First-principles data

Q: What does PBE give for CoPdSi2 in P21 (-1.5% uniaxial strain along [010])?
A: The calculated electronic band gap is 0.0 eV.

In the lab, Mg0.5Zn0.5O (alloy) shows a band gap of 4.5 eV (film).
Q: What does HSE06 give for ordered Mg$_{0.5}$Zn$_{0.5}$O in P$\bar{4}$m2, #115?
A: The calculated electronic band gap is 3.4 eV.

Task: estimate the MS2 result for CoIr$_2$PtSi$_4$ in Pm, #6.
Answer: calculated electronic band gap 0.0 eV

Task: estimate the WC result for TiKS$_2$ in R$\bar{3}$m, #166.
Answer: calculated electronic band gap 0.0 eV

Q: What does r2SCAN give for CrW$_7$ in C2/m, #12?
A: The calculated electronic band gap is 0.0 eV.

In experiments on CdSe (hexagonal, point group 6mm), the band gap is 1.75 eV (single crystal, 298 K, direct).
Task: estimate the r2SCAN+D3(BJ) result for cadmium selenide in P$\bar{6}$m2, #187.
Answer: calculated electronic band gap 0.0 eV

In experiments on In3AlP4 (alloy, P63mc), the band gap is 2.05 eV (nanostructure, 300 K, cathodoluminescence).
Q: What does HSE06@PBE give for In3AlP4 in Cm?
A: The calculated electronic band gap is 1.8 eV.

Q: What does PBE give for an ultrathin sheet of SnWS$_2$Se$_2$?
A: The calculated electronic band gap is 0.0 eV.

Q: What does PBEsol give for zirconium trichloride in P6$_3$/mcm, #193 (biaxially strained by +2% in the (11$\bar{2}$0) plane, cell otherwise fixed)?
A: The calculated electronic band gap is 0.0 eV.

Q: What does HSE06@PBE give for HfSn2N4 in Pm (on the lattice of GeSn2N4)?
A: The calculated electronic band gap is 2.0 eV.

Task: estimate the HSE06 result for ordered Sn$_{0.5}$Ge$_{0.5}$O$_2$ in P$\bar{4}$2$_1$m, #113 (sheared by +3.38% between the [100] and [001] axes).
Answer: calculated electronic band gap 2.8 eV

As measured, ZnSnO3 (phase not stated) has a band gap of 3.5 eV (1e+20 carriers per cm³).
Q: What does LDA+U give for zinc metastannate in C2/m, #12?
A: The calculated electronic band gap is 1.9 eV.

Q: What does LDA give for SnTiBa$_2$O$_6$ in P4/mmm, #123?
A: The calculated electronic band gap is 1.9 eV.

Q: What does PBE give for ScOH in Fddd, #70 (at the lattice parameters of InOH)?
A: The calculated electronic band gap is 1.8 eV.

When SnO2 (P42/mnm) is measured, the band gap is 3.5 eV (n-type electrode).
Task: estimate the optB88-vdW result for cassiterite (stannic oxide) (uniaxial [001] strain of +0.8%).
Answer: calculated electronic band gap 0.0 eV

As measured, W0.5Mo0.5Se2 (monolayer, P63/mmc) has an optical gap of 1.57 eV (monolayer, 300 K, photoluminescence).
Q: What does HSE06@PBE give for ordered W$_{0.5}$Mo$_{0.5}$Se$_2$ in C2/m, #12?
A: The calculated electronic band gap is 1.2 eV.

Q: What does GW (G0W0 from PBE) give for LiH in Fm-3m (-1% biaxial strain in the (001) plane)?
A: The calculated electronic band gap is 4.7 eV.

When MoSe1.5Te0.5 (alloy, P63/mmc) is measured, the optical gap is 1.42 eV (1 layer, photoluminescence peak).
Task: estimate the PW91 result for ordered MoSe$_{1.5}$Te$_{0.5}$ in P3m1, #156.
Answer: calculated electronic band gap 0.4 eV

Q: What does rSCAN give for CsRb3Cl2Br2 in I4/mmm?
A: The calculated electronic band gap is 5.0 eV.

Task: estimate the HSE06@PBE result for ordered Ta$_{1.5}$Nb$_{0.5}$O$_5$ in Pm, #6.
Answer: calculated electronic band gap 4.0 eV

Task: estimate the r2SCAN result for Be$_2$Na$_2$O$_3$ in P2$_1$/c, #14 (sheared by +1.12% between the [001] and [010] axes).
Answer: calculated electronic band gap 5.2 eV

Task: estimate the HSE06@PBE result for ZnMg$_3$Ge$_2$Si$_2$N$_8$ in P1, #1.
Answer: calculated electronic band gap 4.6 eV

Q: What does HSE06 give for TiSSe in C2/m, #12?
A: The calculated electronic band gap is 0.0 eV.

Q: What does PBE+D3(BJ) give for Zn$_2$SO$_4$ in P2/c, #13?
A: The calculated electronic band gap is 2.5 eV.